How well do first-principles methods describe Cu2C4N2H4SI2 (P-1)?

Volume. Experiment gives 14.97 Å³/atom (100 K, diffraction). Calculations give 14.88 Å³/atom with r2SCAN+rVV10.